Within DFT-r2SCAN, ScReSi [P-62m, #189] is found to have an enthalpy of formation of -0.64 eV/atom. Within r2SCAN+U, LuFe2O4 [Pm, #6] is found to have a largest atomic magnetic moment of 3.83 Bohr magnetons, a net magnetization of 0.00 T and an energetic preference for ferromagnetism over the lowest-lying alternative ordering of -82 meV per magnetic atom. In the lab, LuFe2O4 (charge-ordered layered rhombohedral-derived, R-3m) shows a saturation moment per atom of 0.4143 μB (magnetisation). Within DFT-PBE, YAuAl3 [I4mm] is found to have a theoretical density of 6.18 g/cm³, an energy relative to competing phases of -19 meV atom⁻¹, a crystal binding energy relative to isolated atoms of 4.10 eV/atom and a total density of states (TDOS) at E_F of 0.25 per eV per atom. Within DFT-r2SCAN, SrNiO2 [Cmcm] is found to have an enthalpy of formation of -2.04 eV/atom. Y3GaO6 [Cmc21] was studied in TASK, where its calculated direct–fundamental bandgap difference (TASK) equals 0.12 eV. Within r2SCAN+rVV10, SrMgPF [P4/nmm] is found to have a V/N of 19.6 Å³ per atom. YPt5 [P6/mmm, #191] was studied in DFT-r2SCAN, where its theoretical density equals 16.33 g/cm³, its crystal binding energy relative to isolated atoms equals 6.16 eV/atom and its total density of states (TDOS) at E_F equals 0.657 per eV per atom. Mg2MnRh5B2 [P4/mbm] was studied in DFT-r2SCAN, where its theoretical density equals 8.28 g/cm³, its energy relative to competing phases equals -28 meV atom⁻¹, its crystal binding energy relative to isolated atoms equals 5.21 eV/atom and its total density of states (TDOS) at E_F equals 0.30 per eV per atom. Within r2SCAN+rVV10, KNa2TlBr4 [R-3m, #166] is found to have a Tl s character of the valence band edge of 25 %. Within DFT-r2SCAN, TlLuF4 [I4/mcm, #140] is found to have a V/N of 15.7 Å³ per atom. CrO3 [P-1] was studied in r2SCAN+U+rVV10, where its theoretical density equals 3.38 g/cm³ and its energy relative to competing phases equals 175 meV atom⁻¹. When CrO3 (Ama2) is measured, the density is 2.74 g/cm³. Within DFT-HSE06, ordered In0.5Al0.5P [Pmc21, #26] is found to have a calculated band gap E_g of 2.19 eV. In experiments on In0.5Al0.5P (alloy, F-43m), the smallest direct gap is 2.61 eV (film, 6e+17 carriers per cm³, p-type cladding layer in laser structure, photoreflectance). double perovskite Ca2CrWO6 was studied in r2SCAN+U, where its theoretical density equals 6.02 g/cm³. Bi2Mn2O7 [Fd-3m, #227] was studied in r2SCAN+U, where its largest atomic magnetic moment equals 2.69 Bohr magnetons, its net magnetization equals 0.00 T and its energetic preference for ferromagnetism over the lowest-lying alternative ordering equals -6 meV per magnetic atom. Cs3PO3Se [P21/m, #11] was studied in G0W0 with the Bethe-Salpeter equation (from r2SCAN), where its calculated optical energy gap from BSE on top of G0W0 equals 4.82 eV, its lowest direct exciton energy (G0W0+BSE) equals 4.82 eV and its calculated exciton binding energy E_b accounted for in the optical band gap equals 0.95 eV. Nb2B3 [Cmcm, #63] was studied in DFT-PBE, where its V/N equals 10.1 Å³ per atom. Y2FeSbO7 [Imma] was studied in r2SCAN+U, where its theoretical density equals 5.79 g/cm³ and its energy relative to competing phases equals -2 meV atom⁻¹. Experiment gives Y2FeSbO7 (pyrochlore, Fd-3m) a density of 5.811 g/cm³ (powder, calculated from X-ray cell). Within DFT-PBEsol, KTl2GaF6 [R-3] is found to have a net magnetization of 0.00 μ_B/atom. TlInSe2 [I-4m2, #119] (nonmagnetic calculation) was studied in r2SCAN+rVV10, where its enthalpy of formation equals -0.63 eV/atom. Within r2SCAN+rVV10, La4C2Cl5 [Immm, #71] is found to have a V/N of 24.5 Å³ per atom. hcp Co [P63/mmc, #194] (transition: Curie) was studied in PBE linear response, where its θ_CW (linear response) equals 1899 K and its energy width of the spin-wave dispersion from a linear-response (LR) calculation equals 809 meV. When it is measured, the Curie-Weiss temperature is 1428 K. BaAu3 [Pm-3m, #221] was studied in DFT-PBE, where its V/N equals 25.3 Å³ per atom. Within r2SCAN+rVV10, Sc2Al2CO4 [R3m] is found to have a theoretical density of 3.74 g/cm³, an energy relative to competing phases of 18 meV atom⁻¹ and a crystal binding energy relative to isolated atoms of 6.77 eV/atom. Within DFT-r2SCAN, Li2MgIn [Fm-3m, #225] is found to have a theoretical density of 3.42 g/cm³, an energy relative to competing phases of 19 meV atom⁻¹, a crystal binding energy relative to isolated atoms of 2.09 eV/atom and a total density of states (TDOS) at E_F of 0.29 per eV per atom. Within DFT-r2SCAN, Co5O8 [F-43m, #216] is found to have a V/N of 9.7 Å³ per atom. Pb2SnF6 [Pm, #6] was studied in DFT-r2SCAN, where its net magnetization equals 0.00 μ_B/atom. BiMn6O8 [Fm-3m, #225] was studied in DFT-r2SCAN, where its net magnetization equals 0.04 μ_B/atom. Ce2GdSi6 [P6/mmm, #191] was studied in DFT-r2SCAN, where its enthalpy of formation equals -0.64 eV/atom. Within optB86b-vdW, PdSi2S5 [Cm, #8] is found to have an enthalpy of formation of -0.58 eV/atom. NaLuS2 [I41/amd] was studied in DFT-r2SCAN, where its enthalpy of formation equals -2.06 eV/atom. KV(BO3)2 [R-3] was studied in r2SCAN+rVV10, where its theoretical density equals 3.02 g/cm³, its energy relative to competing phases equals 107 meV atom⁻¹ and its crystal binding energy relative to isolated atoms equals 6.04 eV/atom. K2SeBr6 [P4/mnc, #128] was studied in r2SCAN+rVV10, where its enthalpy of formation equals -1.01 eV/atom.